Calculated properties

compound & space group & system & functional & remark & result & experiment \\
\hline
orthorhombic BiSbSe$_{3}$ & Pnma, orthorhombic & - & r²SCAN+rVV10 & - & density 6.66 g/cm³; energy above competing phases 10 meV/atom; cohesive energy 3.04 eV/atom & - \\
La$_{3}$ScO$_{6}$ & R$\bar{3}$, rhombohedral & Mn at an interstitial site & r²SCAN, against HSE06's band edges & - & defect's donor level, below the conduction-band bottom 1.35 eV; defect's acceptor level, above the valence-band top 4.80 eV; defect's deepest level, from the nearer band edge 2.25 eV & - \\
Ca$_{4}$Ta$_{2}$O$_{9}$ & P$\bar{3}$c1, trigonal & - & DFT-HSE06 & - & calculated least direct gap 6.28 eV; calculated band gap with spin-orbit coupling 6.24 eV & - \\
Zr$_{2}$Al$_{3}$C$_{4}$ & P6$_{3}$/mmc, hexagonal & - & DFT-r2SCAN & - & elongation of the equilibrium shape 1; flatness of the equilibrium shape 1.16; mean surface energy of the equilibrium shape 2.07 J/m²; formation energy of a 5 nm particle -0.398 eV per atom & - \\
Cu$_{2}$CdSiSe$_{3}$S & Pmn2$_{1}$, orthorhombic & (230) surface plane & DFT-r2SCAN & perhaps lowered by a distortion & surface energy 0.30 J/m2 & - \\
Y$_{2}$PS & R$\bar{3}$m, rhombohedral & - & DFT-r2SCAN & - & density 4.53 g/cm³; energy above competing phases -5 meV/atom; cohesive energy 5.79 eV/atom; states at Fermi level 0.31 per eV per atom & - \\
BaPbTi$_{2}$O$_{6}$ & I4mm, tetragonal & - & DFT-r2SCAN & - & shear modulus 56 GPa; Young's modulus 140 GPa & - \\
A15 V$_{3}$Pd & - & (210) surface plane & DFT-r2SCAN & - & surface energy 2.45 J/m2 & - \\
Ba$_{3}$CaSn$_{2}$O$_{6}$ & P$\bar{3}$m1, trigonal & (11$\bar{2}$2) surface plane & DFT-r2SCAN & - & surface energy 0.75 J/m2 & - \\
Zr3S4 & C2/m & - & DFT-r2SCAN & - & calculated band gap 0.00 eV & - \\
Hf$_{2}$V$_{2}$C$_{3}$ & C2/m, monoclinic & (101) surface plane & DFT-r2SCAN & - & work function 3.76 eV & - \\
La3Pt8Ga3 & Pnnm & - & r²SCAN+rVV10 & - & bulk modulus 140 GPa & - \\
Pt4Zn3Al & I4/mmm & - & DFT-r2SCAN & - & bulk modulus 200 GPa & - \\
PtIn & C2/m, monoclinic & (31$\bar{1}$) surface plane & DFT-r2SCAN & - & surface energy 1.15 J/m2 & - \\
Y$_{2}$MoO$_{5}$ & Pnma, orthorhombic & - & r²SCAN+U & - & bulk modulus 199 GPa & - \\
cadmium diarsenide & I4$_{1}$22, tetragonal & (211) surface plane & r²SCAN+rVV10 & - & surface energy 0.66 J/m2 & - \\
ScCoAl & Amm2, orthorhombic & (100) surface plane & RPBE & on the Sc side of (100), next to Al, Co and Sc & energy of N2's fragments side by side in RPBE -1.98 eV & - \\
Ca2Mn3O8 & C2/m & (31-1) surface & HSE06, as a correction to r²SCAN+U+rVV10 & about 3.4 eV less on a face of like energy & ionisation energy by HSE06 7.32 eV; electron affinity by HSE06 at the most stable face 3.96 eV & - \\
Mg$_{9}$Si$_{5}$ & P6$_{3}$/m, hexagonal & - & r²SCAN+rVV10 & - & bulk modulus 63 GPa & - \\
carbon disulfide & Cmce, orthorhombic & (113) surface plane & r²SCAN+rVV10 & - & surface energy 0.11 J/m2 & - \\
Pr3OsO7 & Cmcm & - & DFT-HSE06 & - & density 7.65 g/cm³; energy above competing phases -21 meV/atom & - \\
Ta$_{5}$GaB$_{2}$ & I4/mcm, tetragonal & (211) surface plane & the study of adsorption in HSE06+D4 (starting from r²SCAN's structures) & - & adsorption energy of OH by HSE06+D4 -2.802 eV & - \\
NaCl-type thorium mononitride & - & no spin & DFT-r2SCAN & - & density 11.83 g/cm³; cohesive energy 7.09 eV/atom; states at Fermi level 0.51 per eV per atom & ThN (Fm-3m): cohesive energy = 1426 kJ/mol, or 7.39 eV per atom (heats of formation); ThN (NaCl-type, Fm-3m): density = 11.909 g/cm³ (298 K, X-ray density) \\
lizardite-1T (Mg$_{3}$Si$_{2}$O$_{5}$(OH)$_{4}$) & - & - & r²SCAN+rVV10 & - & volume 9.8 Å³/atom & volume = 9.90 Å³/atom (diffraction) \\
bcc iron & Im$\bar{3}$m, cubic & (100) surface plane & RPBE & - & adsorption energy of whole N2 in RPBE -0.18 eV & - \\
Sr2Pt2Cd & Immm & (001) surface & DFT-r2SCAN & - & surface energy 0.72 J/m2 & - \\
Tb$_{2}$Ir$_{2}$Sn & C2/c, monoclinic & - & DFT-r2SCAN & - & formation energy -0.93 eV/atom & - \\
Zr$_{8}$N$_{5}$ & C2/m, monoclinic & (11$\bar{1}$) surface plane & DFT-r2SCAN & - & work function 3.23 eV & - \\
Au3Sb & Pmmn & (111) surface & DFT-r2SCAN & - & surface energy 0.49 J/m2 & - \\
spinel ZnSc$_{2}$O$_{4}$ & - & neutral O vacancy, O-rich & DFT-r2SCAN & - & formation energy 6.18 eV & - \\
RhSb & Pnma, orthorhombic & - & DFT-r2SCAN & - & spin polarisation of the current, negative for the minority spin 0.00 %; lowest plasma frequency of any direction 3.35 eV; highest plasma frequency of any direction 3.84 eV; resistivity times mean free path 21.2 10⁻¹⁶ Ω m²; resistivity times mean free path, along the best axis 19.0 10⁻¹⁶ Ω m²; resistivity times mean free path, along the worst axis 22.8 10⁻¹⁶ Ω m² & - \\
La3Nd2Sn4 & P21/c & (30-2) surface & r²SCAN+rVV10 & - & work function 3.18 eV & - \\